Within DFT (r2SCAN), K₂Zn₂AlAs₃ (space group P3m1, No. 156) is found to have a calculated energy gap of 0.9 eV.
Within hybrid DFT (HSE06), α-ZnAl₂S₄ is found to have a calculated energy gap of 3.4 eV. In the lab, it shows a band gap of 3.5 eV (single crystal, 300 K, optical absorption edge).
Within DFT (r2SCAN), Li₂ZnO₂ (space group P4₂/nmc, No. 137) is found to have a calculated energy gap of 3.1 eV.
LaPSeS₃ (space group Pnnm, No. 58) was studied in r2SCAN+rVV10, where its calculated energy gap equals 1.9 eV.
Within DFT (PBEsol), Ti₅N₄H (space group I4/m, No. 87) is found to have a calculated energy gap of 0.0 eV.
Within DFT (PBEsol), MgRh₄Al₃ (space group Im3̄m, No. 229) is found to have a calculated energy gap of 0.0 eV.
Within hybrid DFT (HSE06), SnCl2F2 (space group P2/c) is found to have a calculated energy gap of 3.9 eV.
Within DFT (PBEsol), Tl₂As (space group P6̄2m, No. 189) is found to have a calculated energy gap of 0.0 eV.
RbAsSe₂ (space group P1̄, No. 2) was studied in evGW0, where its calculated energy gap equals 2.8 eV.
Bi₂Ge₂As₂Se₃ (space group P3̄m1, No. 164) was studied in r2SCAN+D4, where its calculated energy gap equals 0.0 eV.
ZrNSe (space group P3̄m1, No. 164) was studied in hybrid DFT (HSE06), where its calculated energy gap equals 0.0 eV.
Within hybrid DFT (HSE06), ZnGaBiTe (space group R3m, No. 160) is found to have a calculated energy gap of 0.1 eV.
K₄Ge(P₂S₆)₂ (space group C2/c, No. 15) was studied in hybrid DFT (HSE06), where its calculated energy gap equals 3.2 eV. In the lab, K4Ge(P2S6)2 (monoclinic) shows a band gap of 3.0 eV (single crystal).
LiMoN₂H (space group P3m1, No. 156) was studied in hybrid DFT (HSE06), where its calculated energy gap equals 0.4 eV.
Y2Br2Cl (space group C2/m) was studied in HSE06+D3, where its calculated energy gap equals 1.2 eV.
ZrTe3Cl6 (space group P2) was studied in HSE06+D3, where its calculated energy gap equals 2.0 eV.